Relaxed structures from a DFT study of Pb on Zn's site in ZnInGaO4 (R3m); ordered model

They can include metastable forms, forms that only their symmetry keeps from distorting, and reference structures, such as a clean host or a free molecule. Many lattices were held, and may come from another functional.

A supercell with the defect (9 Ga, 9 In, 36 O, 1 Pb and 8 Zn atoms, charge +2), relaxed in r2SCAN:
63
Lattice="-4.9757 -8.6182 0 -9.9514 0 0 3.3171 -3.8303 -8.603" pbc="T T T"
Pb 3.311 -3.83 -8.593
O -8.299 -10.534 -8.062
O -1.66 -10.429 -8.066
O -4.891 -4.837 -8.066
O 1.569 -4.838 -8.058
O -4.973 -10.534 -8.047
O -6.636 -7.655 -8.047
O -3.306 -7.652 -8.041
O -0.005 -7.65 -8.036
O -1.654 -4.794 -8.035
O -6.637 -3.831 -6.229
Ga -8.302 -10.538 -6.089
Ga -4.978 -10.537 -6.079
O -9.961 -9.575 -6.119
O -6.642 -9.58 -6.087
O -3.307 -9.58 -6.091
Ga -9.955 -7.657 -6.06
Ga -6.639 -7.661 -6.079
Ga -3.309 -7.655 -6.073
O -8.295 -6.694 -6.095
O -4.975 -6.691 -6.091
O -1.659 -6.703 -6.085
Ga -1.658 -4.793 -6.06
O -3.322 -3.839 -6.119
O 0.007 -3.837 -6.095
Ga -11.602 -10.492 -6.005
Ga -8.33 -4.81 -5.986
Ga -4.937 -4.801 -6.005
O -9.947 -7.67 -4.116
O -6.631 -7.655 -4.131
O -3.327 -7.666 -4.126
O -8.259 -4.768 -4.089
O -1.664 -4.778 -4.116
O -5.007 -4.74 -4.113
O -6.609 -1.964 -4.112
O -3.353 -1.935 -4.145
O 0.007 -1.914 -4.131
In -6.674 -9.598 -3.158
In -13.234 -9.596 -3.128
In -11.605 -6.7 -3.058
In -4.977 -6.662 -3.129
In -9.943 -9.576 -3.033
In -8.294 -6.707 -3.039
In -9.956 -3.828 -3.039
In -6.631 -3.828 -2.955
In -3.314 -3.822 -3.033
O -4.98 -8.62 -2.062
O -11.627 -8.624 -2.003
O -8.263 -8.625 -1.997
O -6.617 -5.772 -1.979
O -3.332 -5.756 -2.003
O -9.947 -5.742 -1.984
O -4.962 -2.864 -1.964
O -8.308 -2.844 -1.979
O -1.651 -2.843 -1.997
Zn -3.246 -5.674 -0.05
Zn -11.514 -8.589 -0.049
Zn -8.381 -8.589 -0.046
Zn -9.953 -5.744 -0.017
Zn -6.704 -5.684 -0.029
Zn -8.277 -2.959 -0.028
Zn -1.679 -2.96 -0.046
Zn -4.964 -2.864 -0.001

A supercell with the defect (25 Ga, 25 In, 100 O, 1 Pb and 24 Zn atoms, charge +2), relaxed in r2SCAN:
175
Lattice="-8.2929 -4.7879 8.603 0 9.5758 8.603 -8.2929 4.7879 -8.603" pbc="T T T"
Pb -8.293 4.788 -8.592
O -8.293 4.788 -6.219
Ga -9.994 3.806 -5.983
Ga -6.592 3.806 -5.983
Ga -8.293 6.753 -5.983
O -9.921 3.848 -4.089
O -6.665 3.848 -4.089
O -8.293 6.668 -4.089
In -13.264 1.918 -3.058
In -3.322 1.918 -3.058
In -8.293 10.528 -3.058
In -9.949 1.908 -3.018
In -6.637 1.908 -3.018
In -11.615 4.794 -3.018
In -4.971 4.794 -3.018
In -9.959 7.662 -3.018
In -6.627 7.662 -3.018
In -8.293 4.788 -2.936
O -11.614 2.871 -1.978
O -8.293 2.858 -1.955
O -4.972 2.871 -1.978
O -9.965 5.753 -1.955
O -6.622 5.753 -1.955
O -8.293 8.622 -1.978
Zn -11.599 2.879 -0.002
Zn -8.293 2.866 0.022
Zn -4.987 2.879 -0.002
Zn -9.957 5.749 0.022
Zn -6.629 5.749 0.022
Zn -8.293 8.605 -0.002
O -13.284 1.906 0.55
O -9.959 1.906 0.555
O -6.627 1.906 0.555
O -3.302 1.906 0.55
O -11.622 4.786 0.555
O -8.293 4.788 0.551
O -4.964 4.786 0.555
O -9.956 7.671 0.555
O -6.63 7.671 0.555
O -8.293 10.551 0.55
Ga -11.597 -0.965 2.534
Ga -8.293 -0.95 2.509
Ga -4.989 -0.965 2.534
O -13.273 -0.011 2.494
O -9.953 -0.001 2.507
O -6.633 -0.001 2.507
O -3.313 -0.011 2.494
Ga -13.272 1.913 2.536
Ga -9.955 1.914 2.526
Ga -6.631 1.914 2.526
Ga -3.314 1.913 2.536
O -14.938 2.875 2.494
O -11.622 2.866 2.499
O -8.293 2.869 2.497
O -4.964 2.866 2.499
O -1.648 2.875 2.494
Ga -14.928 4.803 2.534
Ga -11.612 4.786 2.526
Ga -8.293 4.788 2.524
Ga -4.974 4.786 2.526
Ga -1.658 4.803 2.534
O -13.27 5.744 2.507
O -9.955 5.747 2.497
O -6.631 5.747 2.497
O -3.316 5.744 2.507
Ga -13.263 7.657 2.509
Ga -9.951 7.664 2.526
Ga -6.635 7.664 2.526
Ga -3.323 7.657 2.509
O -11.61 8.62 2.507
O -8.293 8.631 2.499
O -4.976 8.62 2.507
Ga -11.623 10.526 2.534
Ga -8.293 10.537 2.536
Ga -4.963 10.526 2.534
O -9.959 11.499 2.494
O -6.627 11.499 2.494
O -11.62 -0.952 4.484
O -4.966 -0.952 4.484
O -8.293 -0.916 4.464
O -13.283 1.907 4.483
O -9.956 1.921 4.474
O -6.63 1.921 4.474
O -3.303 1.907 4.483
O -14.927 4.776 4.485
O -11.608 4.781 4.474
O -8.293 4.788 4.469
O -4.978 4.781 4.474
O -1.659 4.776 4.485
O -13.233 7.64 4.464
O -3.353 7.64 4.464
O -9.945 7.662 4.474
O -6.641 7.662 4.474
O -11.6 10.539 4.485
O -8.293 10.55 4.483
O -4.986 10.539 4.484
In -8.293 -2.821 5.449
In -14.882 8.592 5.449
In -1.704 8.592 5.45
In -9.955 0.016 5.548
In -6.631 0.016 5.548
In -11.608 2.874 5.549
In -8.293 2.877 5.543
In -4.978 2.874 5.549
In -13.256 5.734 5.548
In -9.948 5.743 5.543
In -6.638 5.743 5.543
In -3.33 5.734 5.548
In -11.595 8.613 5.548
In -8.293 8.615 5.549
In -4.991 8.613 5.548
O -9.937 -1.925 6.6
O -6.649 -1.925 6.6
O -11.604 0.962 6.621
O -8.293 0.961 6.611
O -4.982 0.962 6.622
O -13.262 3.833 6.622
O -9.95 3.831 6.607
O -6.636 3.831 6.607
O -3.324 3.833 6.622
O -14.929 6.721 6.6
O -11.608 6.701 6.611
O -8.293 6.701 6.607
O -4.979 6.701 6.611
O -1.657 6.721 6.6
O -13.285 9.568 6.6
O -9.95 9.568 6.622
O -6.636 9.568 6.622
O -3.301 9.568 6.6
Zn -10.031 -1.824 8.555
Zn -6.555 -1.824 8.555
Zn -11.617 0.975 8.592
Zn -8.293 0.982 8.577
Zn -4.969 0.975 8.592
Zn -13.257 3.816 8.592
Zn -9.946 3.834 8.569
Zn -6.64 3.834 8.569
Zn -3.329 3.816 8.592
Zn -14.888 6.589 8.555
Zn -1.698 6.589 8.555
Zn -11.589 6.691 8.577
Zn -8.293 6.697 8.569
Zn -4.997 6.691 8.577
Zn -13.15 9.599 8.555
Zn -9.933 9.573 8.592
Zn -6.653 9.573 8.592
Zn -3.436 9.599 8.555
O -8.293 -2.768 9.141
O -14.837 8.566 9.141
O -1.749 8.566 9.141
O -9.947 0.029 9.162
O -6.639 0.029 9.162
O -11.597 2.881 9.154
O -8.293 2.886 9.158
O -4.989 2.881 9.154
O -13.242 5.735 9.162
O -9.94 5.739 9.158
O -6.646 5.739 9.158
O -3.344 5.735 9.162
O -11.588 8.6 9.162
O -8.293 8.602 9.155
O -4.998 8.6 9.162
O -8.293 0.965 11.126
Ga -8.293 2.877 11.114
O -9.956 3.828 11.147
O -6.63 3.828 11.147
Ga -9.948 5.743 11.114
Ga -6.638 5.743 11.114
O -11.604 6.699 11.126
O -8.293 6.708 11.147
O -4.982 6.699 11.126
O -8.293 2.875 13.081
O -9.95 5.744 13.081
O -6.636 5.744 13.081
O -8.293 4.788 15.142

A supercell with the defect (9 Ga, 9 In, 36 O, 1 Pb and 8 Zn atoms, charge +2), relaxed in HSE06:
63
Lattice="-4.9688 -8.6062 0 -9.9376 0 0 3.3125 -3.825 -8.6122" pbc="T T T"
Pb 3.305 -3.827 -8.602
O -8.288 -10.521 -8.066
O -4.967 -10.522 -8.052
O -1.656 -10.44 -8.082
O -6.629 -7.645 -8.052
O -4.903 -4.819 -8.082
O 1.584 -4.822 -8.073
O -3.304 -7.643 -8.046
O -0.005 -7.642 -8.042
O -1.653 -4.787 -8.042
O -6.63 -3.828 -6.238
Ga -8.292 -10.525 -6.097
Ga -4.971 -10.524 -6.085
O -9.952 -9.566 -6.124
O -6.633 -9.568 -6.091
O -3.299 -9.57 -6.101
Ga -6.63 -7.651 -6.085
Ga -9.943 -7.648 -6.069
Ga -3.306 -7.647 -6.08
O -8.285 -6.682 -6.1
O -4.968 -6.68 -6.101
O -1.659 -6.696 -6.087
Ga -1.657 -4.787 -6.069
O -3.322 -3.837 -6.125
O 0.01 -3.835 -6.1
Ga -11.587 -10.481 -6.007
Ga -8.319 -4.804 -5.981
Ga -4.933 -4.795 -6.008
O -3.347 -1.932 -4.152
O -9.932 -7.66 -4.125
O -3.329 -7.66 -4.131
O -6.618 -7.646 -4.134
O -8.249 -4.763 -4.092
O -1.662 -4.772 -4.125
O -5.001 -4.74 -4.119
O -6.605 -1.961 -4.118
O 0.007 -1.909 -4.134
In -6.664 -9.585 -3.165
In -13.218 -9.583 -3.131
In -11.59 -6.691 -3.075
In -4.971 -6.656 -3.132
In -9.93 -9.564 -3.049
In -8.283 -6.7 -3.05
In -9.943 -3.823 -3.05
In -6.622 -3.824 -2.968
In -3.31 -3.818 -3.049
O -11.608 -8.612 -2.022
O -8.254 -8.615 -2.015
O -4.972 -8.609 -2.048
O -6.61 -5.763 -1.995
O -9.934 -5.736 -2.003
O -3.325 -5.747 -2.023
O -4.955 -2.861 -1.984
O -8.295 -2.843 -1.995
O -1.65 -2.841 -2.015
Zn -11.502 -8.578 -0.061
Zn -8.366 -8.58 -0.055
Zn -3.243 -5.67 -0.061
Zn -1.677 -2.953 -0.056
Zn -9.939 -5.737 -0.027
Zn -6.693 -5.68 -0.037
Zn -8.267 -2.954 -0.037
Zn -4.959 -2.862 -0.012

A supercell with the defect (9 Ga, 9 In, 36 O, 1 Pb and 8 Zn atoms, charge +2), relaxed in PBEsol:
63
Lattice="-4.9748 -8.6167 0 -9.9497 0 0 3.3166 -3.8296 -8.5971" pbc="T T T"
Pb 3.309 -3.831 -8.587
O -8.296 -10.532 -8.062
O -1.66 -10.421 -8.067
O -4.884 -4.842 -8.067
O 1.561 -4.842 -8.056
O -4.974 -10.533 -8.047
O -6.636 -7.656 -8.047
O -3.306 -7.651 -8.043
O -0.006 -7.65 -8.037
O -1.655 -4.794 -8.037
O -6.637 -3.832 -6.234
Ga -8.301 -10.538 -6.089
Ga -4.978 -10.536 -6.078
O -9.959 -9.575 -6.121
O -6.641 -9.58 -6.086
O -3.307 -9.579 -6.092
Ga -9.954 -7.657 -6.06
Ga -6.638 -7.661 -6.078
Ga -3.309 -7.656 -6.072
O -8.295 -6.695 -6.096
O -4.974 -6.693 -6.092
O -1.66 -6.704 -6.087
Ga -1.658 -4.793 -6.06
O -3.321 -3.839 -6.122
O 0.006 -3.838 -6.096
Ga -11.6 -10.489 -6.006
Ga -8.332 -4.812 -5.981
Ga -4.935 -4.803 -6.007
O -9.946 -7.669 -4.116
O -6.631 -7.655 -4.129
O -3.327 -7.666 -4.125
O -8.259 -4.769 -4.086
O -1.665 -4.779 -4.116
O -5.007 -4.741 -4.114
O -6.609 -1.966 -4.113
O -3.354 -1.937 -4.144
O 0.006 -1.916 -4.129
In -6.674 -9.598 -3.157
In -13.232 -9.596 -3.127
In -11.604 -6.7 -3.06
In -4.977 -6.662 -3.128
In -9.943 -9.575 -3.035
In -8.293 -6.708 -3.039
In -9.956 -3.829 -3.039
In -6.631 -3.829 -2.956
In -3.314 -3.823 -3.036
O -4.98 -8.62 -2.066
O -11.624 -8.624 -2.006
O -8.264 -8.625 -1.999
O -6.618 -5.772 -1.982
O -3.331 -5.755 -2.007
O -9.946 -5.743 -1.987
O -4.962 -2.865 -1.967
O -8.307 -2.846 -1.982
O -1.652 -2.844 -1.999
Zn -11.514 -8.587 -0.055
Zn -3.245 -5.675 -0.055
Zn -8.379 -8.588 -0.05
Zn -9.951 -5.744 -0.023
Zn -6.704 -5.685 -0.034
Zn -8.278 -2.96 -0.033
Zn -1.678 -2.959 -0.05
Zn -4.964 -2.864 -0.006
